First-principles data

revPBE run on fluorite MgF2 (Fm-3m) finished: volume = 10.7 Å³/atom [experimental value: MgF2 (P42/mnm): volume = 10.87 Å³/atom (diffraction)]
PBEsol run on BaSnZr₂O₆ (P4/mmm) finished: volume = 14.4 Å³/atom
PET-MAD-S 1.6 (machine-learned potential) run on InAlNAs (R3m) finished: volume = 17.5 Å³/atom
rigid-ion Morse (force field) run on BaFe₂TiO₆ (P4/mmm) finished: volume = 11.8 Å³/atom
MACE-MPA-0 (machine-learned potential) run on ordered Al₀.₇₅Ga₀.₂₅Sb₀.₅As₀.₅ (Fmm2), +0.8% biaxial strain in the (001) plane finished: volume = 26.6 Å³/atom
PBE+D3(BJ) run on VCl₂ (C2/m) finished: volume = 20.2 Å³/atom
rev-vdW-DF2 run on WMo3O12 (Pm), -1.5% biaxial strain in the (001) plane finished: volume = 12.7 Å³/atom
PBEsol run on ordered Sn₀.₂₅Ge₀.₇₅S₀.₂₅Se₀.₇₅ (Pmm2), at 2 GPa finished: volume = 21.6 Å³/atom
vdW-DF2 run on HfO₂ (C2/m), -0.8% biaxial strain in the (100) plane finished: volume = 15.2 Å³/atom [experimental value: unstrained HfO2 (P21/c): volume = 11.53 Å³/atom (diffraction)]
BLYP run on YScAlN3 (Imm2), at 4 GPa finished: volume = 11.8 Å³/atom
LDA run on FeS (P4/nmm), -0.8% biaxial strain in the (001) plane finished: volume = 14.9 Å³/atom [experimental value: unstrained FeS (P4/nmm): volume = 17.03 Å³/atom (298 K, diffraction)]
r2SCAN run on fluorite-type SnO₂ (Fm3̄m) finished: volume = 10.9 Å³/atom [experimental value: SnO2 (P42/mnm): volume = 11.92 Å³/atom (diffraction)]
GFN1-xTB (tight binding) run on paraguanajuatite (Bi₂Se₃), at 6 GPa finished: volume = 23.7 Å³/atom [experimental value: Bi2Se3 (R-3m) at ambient pressure: volume = 28.38 Å³/atom (diffraction)]
PBEsol run on CoPd₃Cu₂Sn₆ (P3̄m1) finished: volume = 18.7 Å³/atom
PBEsol run on InGaAlSb₃ (P3m1), +1% biaxial strain in the (0001) plane finished: volume = 32.0 Å³/atom
PBE run on Pt3Cd4 (C2/m) finished: volume = 21.1 Å³/atom
RPBE run on NbRu2Al (Fm-3m) finished: volume = 15.0 Å³/atom [experimental value: volume = 14.43 Å³/atom (diffraction)]
LDA run on β-BiI (C2/m), +2% uniaxial strain along [100] finished: volume = 38.6 Å³/atom [experimental value: unstrained BiI (C2/m): volume = 39.78 Å³/atom (diffraction)]
PBEsol run on LaYO₃ (C2/m), -3% biaxial strain in the (001) plane finished: volume = 14.0 Å³/atom
SevenNet-0 (machine-learned potential) run on Sc₄InB₂N₇ (Cm), +1% biaxial strain in the (001) plane finished: volume = 12.2 Å³/atom
rev-vdW-DF2 run on Ge₂BiSb₃Te₈ (R3m) finished: volume = 31.5 Å³/atom
LDA run on CuGeO₂ (P4/nmm) finished: volume = 12.5 Å³/atom
GFN1-xTB (tight binding) run on ordered In₀.₂₅Al₀.₇₅P₀.₅As₀.₅ (Pmm2), +1.6% uniaxial strain along [100] finished: volume = 22.8 Å³/atom
r2SCAN run on Sc₂O₃ (Pna2₁) finished: volume = 12.3 Å³/atom [experimental value: Sc2O3 (Ia-3): volume = 11.92 Å³/atom (diffraction)]